Calculated properties

ZrTi4N5 (space group Immm, orthorhombic), (001) facet, 22.7 Å thick | r2SCAN meta-GGA (remark: doubtful: it includes the strain energy of another functional's geometry) | surface energy: 2.88 J/m2
CsAgF3 (space group I4/mcm, tetragonal), K substitutional on Cs (K_{Cs}), sublattice concentration 1/6 | r2SCAN meta-GGA | lattice constant a: 6.305 Å | lattice constant c: 8.689 Å | mean distance from the doped site to its 12 nearest neighbours: 3.058 Å | change in volume per atom: -1.673 %
GaAs (space group R-3m, rhombohedral) | r2SCAN meta-GGA | volume: 23.1 Å³/atom; vs expt.: GaAs (F-43m): volume 22.59 Å³/atom (diffraction)
Hf2SSe2Te (space group Pm) | r²SCAN+D3(BJ) | volume: 26.1 Å³/atom
WMoTe4 (space group Pmn21, orthorhombic), nanosheet, 1L nanosheet | r²SCAN+D3(BJ) | mean distance to the nearest neighbour: 2.738 Å | height between the outermost atoms: 4.131 Å | lattice constant a: 3.476 Å | lattice constant b: 6.297 Å
Li2NbBiO6 (space group R-3) | DFT (PBEsol) | elastic constant C13: 93.40 GPa | elastic constant C33: 207.0 GPa | elastic constant C44: 90.18 GPa | Poisson's ratio (Hill average): 0.248 | longitudinal speed of sound in a polycrystal: 6.150 km/s | transverse speed of sound in a polycrystal: 3.559 km/s
LiMg2Sn (space group Cm), (010) surface, 6.5 Å film | DFT-LDA | surface energy: 0.74 J/m2
w-BN, neutral H interstitial defect (H_{i}), 48-atom supercell at +2.4% (0001) epitaxial strain | DFT-LDA | calculated widest gap near the Fermi level: 2.894 eV | calculated gap between filled and empty levels: 0.690 eV; vs expt.: undoped BN (phase not stated): band gap 6.4 eV (300 K, indirect)
Ga4Te3Se (space group P3m1, trigonal), neutral antisite Te on the Se sublattice (Te_{Se}), pure-element reservoirs, 32-atom supercell | vdW-DF (remark: doubtful: it includes the strain energy of another functional's geometry) | formation energy: 0.62 eV
GeSi5N8 (space group R-3m, rhombohedral), neutral Si vacancy (V_{Si}) (4-fold site), pure-element reservoirs, 28-atom supercell | TPSS (remark: doubtful: it includes the strain energy of another functional's geometry) | formation energy: 9.98 eV
InAlN2, (010)-oriented film, about 12 Å thick, orientation given in the ordered crystal's axes, with gallium in place of the outermost indium | r2SCAN meta-GGA | ionization energy: 5.74 eV
Al2Ga2PAs3 (space group Amm2, orthorhombic) | DFT (PBEsol) | mean distance from Al to its 4 nearest neighbours: 2.433 Å
HfZrSi2O8 (space group I-4m2, tetragonal) | PBE0@PBE | calculated widest gap near the Fermi level: 7.563 eV | calculated gap between filled and empty levels: 7.563 eV
β-tin-type InSb, (100) facet, 8.7 Å thick | PET-MAD-S 1.6 (machine-learned potential) | surface energy: 0.41 J/m2
LiAu (space group R-3m) | DFT (PBE) | density: 11.13 g/cm³ | mean distance to the nearest neighbour: 2.696 Å | mean distance from Li to its 8 nearest neighbours: 2.703 Å
antifluorite Rb2S (space group Fm-3m, cubic), (111) facet, 13.6 Å thick | PBE+D4 | electron affinity: 1.01 eV